DFT results

Si6C4SnGe [P1]; DFT-LDA; volume: 13.2 Å3/atom
C1 Ga2 O1 [R3m]; SevenNet-l3i5 (machine-learned potential); lowest q = 0 optical phonon frequency ν_opt (minus sign if imaginary): 109.2 cm-1
ordered PbS0.5Se0.5 [R-3m], (11-20) surface plane, film thickness 6.4 Å; SevenNet-0 (machine-learned potential); specific surface energy: 0.45 J/m2
ZrTa2C3 [Pmmn]; DFT (PBE); E_form: -0.76 eV/atom
hexagonal ZnS, (10-10) surface plane, film thickness 6.7 Å; DFT (PBE); specific surface energy: 0.36 J/m2
Cr1 Ge1 Te3 [R-3], 2D slab, 2-layer; WC; net magnetization: 0.60 μ_B/atom
Ga1 Th2 [I4/mcm]; DFT (PBEsol); DOS near E_F (about ±0.2 eV): 0.938 states/eV per atom
alpha-AgAlO2, copper atom occupying a silver lattice site, substituted fraction x = 1/7; DFT (PBE); lattice parameter a: 2.917 Å; cell parameter along the c axis: 18.35 Å; ⟨d_NN⟩ (dopant site, 2-fold coordination): 1.966 Å; relative variation of the volume per atom: -1.439 %
GeSiO4 [Cmmm], under +1.6% of biaxial strain in the (001) plane ({001} on the underlying tetragonal axes); DFT (PBE); lattice parameter a: 6.224 Å; length of lattice vector b: 6.301 Å; cell parameter along the c axis: 2.777 Å
TiSi2TaC4 [P3m1], P substituting for Si (site 1 of 2), 12.5% P; DFT (PBE); DOS near E_F (about ±0.4 eV): 0.299 states/eV per atom
Ti2PdZn [P4/mmm], under -1% of biaxial strain in the (001) plane; DFT (PBEsol); DOS near E_F (about ±0.4 eV): 1.077 states/eV per atom
C2 Si1 Ta1 [P3m1], (11-20) surface plane, film thickness 8.0 Å; DFT (PBE); mean nearest-neighbor separation: 1.919 Å; film thickness (nucleus to nucleus): 6.697 Å; shortest interatomic distance: 1.816 Å
Ge1 S2 Se2 Sn1, 2D slab; LAK (remark: doubtful: it includes the strain energy of another functional's geometry); mixing energy relative to isostructural SnGeSe4 and SnGeS4 sheets: -5.229 meV per atom
Te1 Zn1 [F-43m], (110) surface plane, film thickness 10.9 Å; bond-order (force field); specific surface energy: 0.74 J/m2 [lab value: surface energy = 0.56 J/m² ((110) face, fracture energy, fracture experiments)]
Au1 Se1 [C2/m]; DFT (PBE) (remark: doubtful: it includes the strain energy of another functional's geometry); E_form: -0.07 eV/atom [lab value: formation enthalpy = -3.9 kJ/mol (β, 298 K)]
TiNbB4 [P-3m1], neutral Nb-on-Ti antisite, 54-atom cell, from the pure elements; r2SCAN meta-GGA; E_form: 1.18 eV
Ba2 O9 Sr1 Ti3 [P4mm], neutral titanium vacancy (site 3 of 3), vs. pure elements, 30 atoms/cell; SevenNet-0 (machine-learned potential); E_form: 13.62 eV
Se1 Zn1, (110) slab, ~10 Å thick; HSE06@PBE; ionization energy: 6.33 eV
Ge1 Sc4 Sn1 Te8 [C222]; AM05 (remark: doubtful: it includes the strain energy of another functional's geometry); E_form: -0.81 eV/atom
Ga4 In2 S5 Se1, 2D slab; DFT (PBE); ionization energy: 6.07 eV
SnSiC2 [I-42d], (110) surface, 8.4 Å film; DFT (PBE); ionization energy: 5.02 eV
Cd3 S1 Se2 Te1 Zn1 [Cm]; Stillinger-Weber (force field); volume: 27.1 Å3/atom
HfMoN2 [P-6m2], Na substituting for Hf, 1 in 9; r2SCAN meta-GGA; DOS near E_F (about ±0.4 eV): 0.279 states/eV per atom
epsilon-GaTe, 2D slab, 2-layer; HSE06@PBE; calculated band gap: 1.38 eV [lab value: GaTe (C2/m): band gap = 1.67 eV (nanostructure, 4 layers, room-temperature photoluminescence peak)]
Te [Pm-3m], (001) surface plane, film thickness 19.2 Å; DFT (PBE); specific surface energy: 0.13 J/m2
WMoC [I-4m2]; r2SCAN meta-GGA; DOS near E_F (about ±0.4 eV): 0.387 states/eV per atom
Al1 As6 Ga5 [Cm]; r2SCAN meta-GGA; average electron effective mass: 0.05 m₀
D03 Mg3La; DFT (PBEsol); lattice parameter a: 7.426 Å; theoretical density: 3.436 g/cm^3; mean nearest-neighbor separation: 3.215 Å; shortest interatomic distance: 3.215 Å [lab value: a = 7.509 Å (probably Fe3Al type (D0_3), originally reported as B32 structure)]
beta-Si3N4 [P63/m], carbon atom occupying a nitrogen lattice site (site 2 of 2), substituted fraction x = 1/24; DFT (PBE); total magnetization of the cell: 1 Bohr magnetons; maximum local spin moment: 0.374 Bohr magnetons
tetragonal LaVO4 [I41/amd]; DFT (PBEsol); theoretical density: 4.696 g/cm^3; mean nearest-neighbor separation: 1.837 Å; lattice parameter a: 7.437 Å; cell parameter along the c axis: 6.492 Å; mean separation ⟨d⟩ between lanthanum and its 8 closest neighbors: 2.492 Å [lab value: a = 7.457, c = 6.548 Å (powder)]
Al1 As1 Ga4 P4 [Imm2], (100) surface plane, film thickness 5.8 Å; PBE+D3(BJ); E_vac − E_CBM: 5.10 eV
akdalaite (HAl5O8), germanium atom occupying an aluminum lattice site (site 1 of 3), substituted fraction x = 1/10; HSE06 hybrid DFT (remark: doubtful); total magnetization of the cell: 0.500 Bohr magnetons; maximum local spin moment: 0.098 Bohr magnetons